At the DFT (PBEsol) level, tetragonal UIrGa5 [P4/mmm] shows a mean atomic volume of 17.6 Å³ per atom. Experimentally, UIrGa5 (P4/mmm) has a volume of 17.96 Å³/atom (diffraction).
According to r2SCAN+U, maricite NaNiPO4 has a mean atomic volume of 10.5 Å³ per atom.
At the r2SCAN+rVV10 level, AgAu [R-3m] shows a mean atomic volume of 17.1 Å³ per atom.
According to r2SCAN+rVV10, rhombohedral Bi3InO6 [R-3] has a mean atomic volume of 16.2 Å³ per atom.
According to r2SCAN+rVV10, Pb23TiSn8Te32 [Cm] has a mean atomic volume of 33.5 Å³ per atom.
According to r2SCAN meta-GGA, tetragonal LaVO4 [I4_1/a] has a mean atomic volume of 13.5 Å³ per atom. As measured, LaVO4 (P21/c) has a volume of 13.90 Å³/atom (293 K, diffraction).
At the r2SCAN meta-GGA level, tetragonal DyCuBi2 [P4/nmm] shows a mean atomic volume of 24.4 Å³ per atom.
At the r2SCAN meta-GGA level, triclinic Hf5Se [P-1] (no spin) shows a mean atomic volume of 21.2 Å³ per atom.